Computed values

Task: estimate the r²SCAN+D3(BJ) result for a neutral vacant S site (next to 2 Sn and 1 V) in Nb1 S6 Sn1 V1 (Cm) (27-atom supercell).
Answer: DOS within ~0.4 eV of EF 0.337 states/eV per atom, spin polarization P close to the Fermi level 11.62 %, net magnetic moment of the simulation cell (spin only) 4.786 μB and maximum spin magnetic moment on a single atom 1.243 μB

Q: What does MACE-MPA-0 (machine-learned potential) give for the (001) surface of diamond cubic Si (Fd-3m) (4.1 Å film, hydrogen-capped)?
A: The excess energy per unit surface area vs. the bulk and free H2 molecules is 0.442 J m⁻².

Q: What does PBE+D3(BJ) give for S7 Se3 Sn5 (P3m1)?
A: The formation energy from the elements is -0.47 eV/atom.

Task: estimate the MEAM (force field) result for Li (Fm-3m).
Answer: volume 21.3 Å³/atom
In the lab, it shows a volume of 21.35 Å³/atom (diffraction).

Task: estimate the PET-OMat-S (machine-learned potential) result for Si2 Ti2 Y1 (P-3m1).
Answer: volume 20.9 Å³/atom

Task: estimate the PET-OMAD-S+D3(BJ) (machine-learned potential) result for Se1 Te1 (C2) (remark: doubtful).
Answer: mixing energy relative to Te and Se in the P3121 structure -18.34 meV/atom

Q: What does PET-MAD-S 1.6+D3(BJ) (machine-learned potential) give for a freestanding sheet of Al1 As2 Br2 Nb1 (Pm) (1-layer) (remark: doubtful: it relaxed to a cell whose proportions differ from the given one's by over 8%)?
A: The energy of cleavage is 0.37 J m⁻².

Q: What does vdW-DF-C09 give for a sheet of rhombohedral graphite (C) (R-3m) (3 layers) (remark: doubtful)?
A: The work function φ is 4.53 eV.
Experimentally, C (P63/mmc) has a work function of 4.8 eV (film, 7 layers, Kelvin probe force microscopy in ultra-high vacuum).

Task: estimate the PBEsol result for the (001) surface of CaMgSi (Pnma) (12.4 Å film).
Answer: average distance from each atom to its closest neighbor 2.773 Å, slab thickness between the outermost nuclei 11.10 Å and minimum atomic pair distance r_min 2.652 Å

Task: estimate the PBE result for γ-MgH2 (Pbcn).
Answer: calculated largest eigenvalue gap in the neighborhood of the Fermi level 3.635 eV and calculated energy gap between occupied and unoccupied states 3.635 eV

Task: estimate the PBEsol result for the (100) Al1 In1 N2 surface (Pmn21) (d_slab = 8.2 Å).
Answer: average distance from each atom to its closest neighbor 1.915 Å, slab thickness between the outermost nuclei 6.961 Å and minimum atomic pair distance r_min 1.790 Å

Q: What does PBE give for substitutional Sn on the Bi site in Bi1 O3 Ru1 (R3c) (1/6 substitution)?
A: The length of lattice vector a is 5.783 Å, the lattice parameter c is 12.63 Å, the ⟨d⟩ from the doped site to its 6 NNs is 2.325 Å and the volume change per atom is -1.205 %.